{"formula": "GaAlP2", "sg": "R3m", "xc": "PET-OMat-S+D3(BJ) (machine-learned potential)", "volume [Å³/atom]": 20.2}
{"formula": "ordered In₀.₈Ga₀.₂Sb", "sg": "Imm2", "xc": "DFT-r2SCAN", "volume [Å³/atom]": 33.9}
{"formula": "zincblende GeC", "xc": "GFN1-xTB (tight binding)", "volume [Å³/atom]": 12.4}
{"formula": "CsRb3H4", "sg": "Pm-3m", "xc": "DFT-r2SCAN", "volume [Å³/atom]": 28.6}
{"formula": "alpha-cristobalite GeO₂", "xc": "LAK", "volume [Å³/atom]": 14.8, "lab value": "GeO2 (P42/mnm): volume 9.22 Å³/atom (diffraction)"}
{"formula": "AlB2-type ScB₂", "sg": "P6/mmm", "xc": "DFT-PBEsol", "volume [Å³/atom]": 9.8, "lab value": "volume 10.08 Å³/atom (diffraction)"}
{"formula": "ordered Ba₀.₇₅Ca₀.₂₅FCl", "sg": "I4mm", "xc": "DFT-PBE", "volume [Å³/atom]": 22.8}
{"formula": "SnSi₂Ge₃", "sg": "P3m1", "xc": "DFT-PBEsol", "volume [Å³/atom]": 23.6}
{"formula": "IrCu", "sg": "P4/mmm", "xc": "MACE-MPA-0 (machine-learned potential)", "volume [Å³/atom]": 13.3}
{"formula": "ordered Mg₀.₅Cd₀.₅GeP₂", "sg": "I4̄", "xc": "vdW-DF-cx", "volume [Å³/atom]": 22.9}
{"formula": "BaSr₂Zr₃O₉", "sg": "P3̄m1", "xc": "rigid-ion Morse (force field)", "volume [Å³/atom]": 14.5}
{"formula": "K₂MoO₄", "sg": "C2/m", "xc": "DFT-PBEsol", "volume [Å³/atom]": 18.0, "lab value": "volume 18.21 Å³/atom (diffraction)"}